First-principles data

compound	symmetry	system	theory	remark	result	observed
Mg2RuCu	P4/mmm	+3% biaxial strain in the (110) plane, other dimensions held	r2SCAN meta-GGA	-	mean density of states in a window of roughly ±0.2 eV centred on EF 0.462 states/eV per atom; average Fermi velocity 4.473 10⁵ m/s; total energy per atom referenced to zero strain 19.12 meV per atom; average of the two in-plane principal stresses (tension taken as positive) 6.419 GPa	-
Ba2HfFeO6	Fm-3m	-	DFT-LDA	-	net magnetization 0.20 Bohr magnetons per atom	-
SeO2	P1	-	DD-r2SCANH	-	calculated bandgap energy 5.78 eV	-
PbCuHf	Pnma	-1% biaxial strain in the (100) plane	r2SCAN meta-GGA	-	volume per atom 19.1 A^3/atom	-
InGeS3	P-31m	-	rev-vdW-DF2	-	volume per atom 22.6 A^3/atom	-
In2B2PSb3	R3m	-	mBEEF	-	mean density of states in a window of roughly ±0.4 eV centred on EF 0.335 states/eV per atom	-
AuIn5Sb6	C222	-	DFT (PBEsol)	-	volume per atom 33.6 A^3/atom	-
CsAuHgSe2	Cmme	-	MACE-MPA-0 (machine-learned potential)	-	volume per atom 34.8 A^3/atom	-
GaLaCaSi	Amm2	-	r2SCAN meta-GGA	-	volume per atom 26.0 A^3/atom	-
In2Al4As3Bi3	P3m1	on the lattice of In2Al4As3Sb3	PET-OMAD-S+D3(BJ) (machine-learned potential)	-	B0 64 GPa	-
PtPd2La3Li3Si3	Imm2	-	PET-OMAD-S (machine-learned potential)	without LO-TO splitting	highest optical phonon frequency at Γ 392 1/cm	-
Cr2Cu4Al5In3	C2	-	DFT (PBEsol)	-	formation energy 0.08 eV/atom	-
In2Ge2O7 (indium germanate)	C2/m	at 9 GPa	DSH	-	calculated bandgap energy 5.55 eV	In2Ge2O7 (C2/m) at ambient pressure: band gap 4.43 eV
Y2Se3 (yttrium(III) selenide)	P-3m1	-	sX-LDA	-	volume per atom 25.5 A^3/atom	-
LaAgGe2Al	I-4m2	-	PET-OMat-S (machine-learned potential)	-	single-crystal elastic constant C44 17.64 GPa; polycrystalline Poisson's ratio ν (Hill average) 0.348; longitudinal wave speed cL in a polycrystal 4.063 km s⁻¹; transverse acoustic velocity vT in polycrystalline form 1.959 km s⁻¹; Debye temperature from elastic constants 237.3 K	-
V3CP	Cmcm	+1% biaxial strain in the (001) plane, other dimensions held	PET-OMat-S (machine-learned potential)	-	total energy per atom referenced to zero strain 3.208 meV per atom; average of the two in-plane principal stresses (tension taken as positive) 4.420 GPa	-
Pd4RuFe5	Cmmm	-2% biaxial strain in the (100) plane	DFT (PBEsol)	-	mean density of states in a window of roughly ±0.2 eV centred on EF 0.950 states/eV per atom; spin polarization ratio near the Fermi energy -13.15 %; highest spin moment of any atom 2.847 μ_B; total energy per atom referenced to zero strain 9.052 meV per atom; average of the two in-plane principal stresses (tension taken as positive) -5.837 GPa	-
MoWNbTa	F-43m	+0.75% uniaxial strain along [001]	DFT (PBEsol)	-	volume per atom 16.5 A^3/atom	-
Ag2MnSiS4	I-42m	spins 120° spiral	DFT (PBEsol)	-	highest spin moment of any atom 3.958 μ_B; energy relative to the solution from a ferromagnetic initial guess -13.80 meV per Mn atom	-
CdGeO3 (cadmium metagermanate)	R-3c	at 5 GPa	HSE06+D3(BJ)	-	calculated minimum direct band gap 3.092 eV	-
2H-tungsten ditelluride	P63/mmc	at 2 GPa	LAK	-	calculated bandgap energy 0.91 eV	WTe2 (1T', 6-layer polytype): band gap 0.06 eV (quantum spin Hall monolayer on bilayer graphene/6H-SiC, scanning tunneling spectroscopy)
ordered InP0.25As0.75	Amm2	-	optB88-vdW	-	volume per atom 29.2 A^3/atom	-
BiCrBr6	C2	-	rVV10	-	calculated bandgap energy 1.27 eV	-
Pt6CrV	P4/mmm	-	MACE-MPA-0 (machine-learned potential)	without LO-TO splitting	highest optical phonon frequency at Γ 200 1/cm	-
C2H4N2O2	P21/c	-	MACE-MPA-0+D3(BJ) (machine-learned potential)	-	volume per atom 9.8 A^3/atom	volume 9.30 Å³/atom (diffraction)
GaZnNi4N2	P-6m2	-	PET-OMat-S (machine-learned potential)	without LO-TO splitting	highest optical phonon frequency at Γ 444 1/cm	-
TlZr5	Cmmm	+0.8% biaxial strain in the (010) plane	PET-OMAD-S (machine-learned potential)	-	total energy per atom referenced to zero strain 0.904 meV per atom; average of the two in-plane principal stresses (tension taken as positive) 0.817 GPa	-
FeMnSe3	Cmc21	-	MS-B86bl	-	calculated bandgap energy 0.00 eV	-
TaFeSr2O6	P4/mmm	-	DFT (PBEsol)	-	net magnetization 0.36 Bohr magnetons per atom	-
Hf5Si3	P63/mcm	-	LAK	-	reflectance at 589 nm 51.78 %; n at 589 nm 3.589; optical constant k at λ = 589 nm 2.952; n at 193 nm 2.139; optical constant k at λ = 193 nm 2.108	-
Al3Pd7	C2/m	-	DFT (PBEsol)	-	mean density of states in a window of roughly ±0.2 eV centred on EF 0.304 states/eV per atom	-
Pt5Cr	Cmmm	-	DFT (PBEsol)	-	volume per atom 14.6 A^3/atom	-